First-principles data

When Ca9Te2SeC9 [P-62m] is calculated with r2SCAN, the formation energy per atom is -0.72 eV per atom.

We ran r2SCAN on Zn4SiGe3As8 [C2, No. 5] and found that its mean atomic volume is 22.4 Å³/atom.

When Nb4O5 [P42/nmc, No. 137] is calculated with PBEsol, the mean atomic volume is 11.6 Å³/atom. Experiment gives Nb4O5 (P42/nmc) a volume of 11.83 Å³/atom (diffraction).

We ran WC on V3CuN [Pm-3m] (on the lattice of Co3CuN) and found that its density of states within about 0.2 eV of the Fermi energy is 0.880 states/eV per atom.

When SrLaAlO4 [I4mm, No. 107] is calculated with TPSS (remark: doubtful), the harmonic average of the effective mass of holes over crystal directions is 1.389 m_0.

When NiGaSi2O6 [R3, No. 146] is calculated with r2SCAN, the calculated bandgap energy is 0.00 eV.

When PuB12 [Fm-3m, No. 225] (under uniaxial strain of +3% in the [001] direction, other dimensions fixed) is calculated with MACE-MPA-0 (machine-learned potential), the elastic strain energy is 7.264 meV/atom and the stress along the uniaxial loading direction (positive for tension) is 9.594 GPa.

When LuAuPd4 [F-43m] is calculated with HISS, the calculated bandgap energy is 0.00 eV.

When Pd5Ag4 [I4/m, No. 87] is calculated with EAM (force field), the mean atomic volume is 15.8 Å³/atom.

When P2-NaCoO2 [P63/mmc] is calculated with B3PW91, the calculated bandgap energy is 4.04 eV.

When Co2Ge [P-62m] is calculated with PBEsol, the mean atomic volume is 11.3 Å³/atom.

When PtMoSe4 [C2/m, No. 12] is calculated with rVV10, the mean distance d_avg of the 6 nearest atoms from the Mo site is 2.583 angstrom.

When Au6Si [P4/mmm, No. 123] is calculated with HSE06 (remark: without LO-TO splitting), the highest optical phonon frequency at Γ is 266 cm⁻¹.

We ran PBEsol+SOC on LaTiO3 [P63/mmc] (remark: doubtful) and found that its density of states within about 0.2 eV of the Fermi energy is 0.421 states/eV per atom.

We ran LDA on TiSeS4 [P2/m, No. 10] (biaxial ε_∥ = -1.2%, (100) plane) and found that its median of the optical transition energies is 1.862 eV.

We ran r2SCAN on RuPt2AgIr4 [R-3m, No. 166] (constrained to the RuPt2AgCu4 lattice) and found that its mean nearest-neighbour distance is 2.580 angstrom and its mean distance d_avg of the 8 nearest atoms from the Ir site is 2.598 angstrom.

We ran SCAN on TaSn2SSe5 [P3m1, No. 156] and found that its density of states within about 0.2 eV of the Fermi energy is 0.265 states/eV per atom.

We ran r2SCAN on HfTi2Pt4Sb4 [Ama2, No. 40] and found that its mean atomic volume is 21.8 Å³/atom.

We ran r2SCAN on InAlTe2 [Cm] (+3% uniaxial strain along [100]) and found that its elastic strain energy is 3.724 meV/atom and its stress along the uniaxial loading direction (positive for tension) is 1.210 GPa.

When MgGa2SnN4 [Fmm2, No. 42] is calculated with r2SCAN, the mean atomic volume is 12.6 Å³/atom.

When Re5Ag3 [Cmm2, No. 35] is calculated with r2SCAN, the calculated bandgap energy is 0.00 eV.

We ran rev-vdW-DF2 on TiMoS2Te2 [P-6m2] (on the lattice of HfMoS2Te2) (remark: doubtful: a control may not isolate what it is meant to, or may not be quite as described) and found that its C44 is 6.86 GPa.

When AsSe2 [R-3m] is calculated with r2SCAN+D3(BJ), the cell length a is 3.606 angstrom, the c is 36.91 angstrom, the ρ is 5.583 g/cm^3 and the mean nearest-neighbour distance is 2.603 angstrom.

We ran r2SCAN on Mo4Al3 [Fmmm, No. 69] and found that its mean atomic volume is 15.2 Å³/atom.